Simulation summary

Compound & Space group & Method & Remark & Computed VBM–CBM gap [eV] & experimental value \\
\hline
La2CaSe4 & I-42d, tetragonal & HSEsol & - & 2.44 & - \\
Al2MgSe4 & I-42m, tetragonal & DD-r²SCANH with spin-orbit coupling & - & 3.81 & - \\
As2S3 & C2/c, monoclinic & r²SCAN+rVV10 & - & 1.71 & As2S3 (monoclinic, P21/c): band gap = 2.5 eV \\
InGe3As3Se & F222, orthorhombic & HSE06 & - & 0.91 & - \\
BaThO3 & Pm-3m & r2SCAN & - & 3.69 & - \\
triclinic WO3 & P-1 & HSE06 & - & 2.99 & band gap = 2.75 eV (triclinic delta) \\
Bi6UO12 & R-3 & HSE06 & - & 3.31 & - \\
Ge4SiO4Te2Se4 & I-4, tetragonal & HSE06 & - & 2.75 & - \\
wurtzite CoO & P63mc & HSE06 & - & 2.25 & - \\
CdIn2SnP4 & I-42m & HSE06 & - & 1.30 & - \\
GeMoO4 & Cmmm & r²SCAN+U & - & 1.42 & - \\
HfSc & P4/nmm, tetragonal & r²SCAN+D4 & - & 0.00 & - \\
ZrTi2Nb4In & P4/mmm & r2SCAN & - & 0.00 & - \\
Ir2Si & Fm-3m, cubic & r2SCAN & - & 0.00 & - \\
w-BN & - & HSEsol & - & 6.36 & BN (phase not stated): band gap = 6.4 eV (300 K, indirect) \\
In4MgSe7 & P21, monoclinic & HSEsol & - & 1.69 & - \\
SnTiO4 & Cmmm, orthorhombic & HSE06 & - & 3.40 & - \\
ordered W0.5Mo0.5O3 & Pc, monoclinic & r²SCAN+U & - & 2.56 & - \\
BiCoTh & F-43m, cubic & HSE06 & - & 1.08 & - \\
BaTe2O6 & Cmcm & r²SCAN+rVV10 & - & 2.55 & - \\
Mg4B6O12S & I-43m & HSE06 & - & 7.31 & - \\
ZnBeS2 & R3m & G0W0 with spin-orbit coupling & - & 4.43 & - \\
AlRbTe2 & I4/mcm, tetragonal & HSE06 & - & 2.57 & - \\
ordered Mg0.5Hg0.5As4 & P21, monoclinic & HSE06 & - & 0.71 & - \\
SnHg2Se4 & I-4, tetragonal & DD-RSH-CAM with spin-orbit coupling & - & 1.06 & - \\
CsSb & Pnma, orthorhombic & HSE06 & - & 0.00 & CsSb (P212121): band gap = 0.8 eV \\
Mo3Zn2O8 & P63mc, hexagonal & r²SCAN+U & - & 2.40 & band gap = 1.75 eV (polar hexagonal A2Mo3O8 (kamiokite type), single crystal, optical transmittance) \\
zincblende MgSe & F-43m, cubic & HSE06 & - & 3.60 & band gap = 4.0 eV (zincblende) \\
cubic PrH2 & - & r2SCAN & 4f levels left out & 0.00 & - \\
In7YN8 & P3m1, trigonal & DD-RSH-CAM with spin-orbit coupling & - & 1.18 & - \\
PbCaSe2 & R-3m, rhombohedral & HSE06 & - & 1.62 & - \\
AlS & R-3m, rhombohedral & HSE06+D3 & - & 1.94 & - \\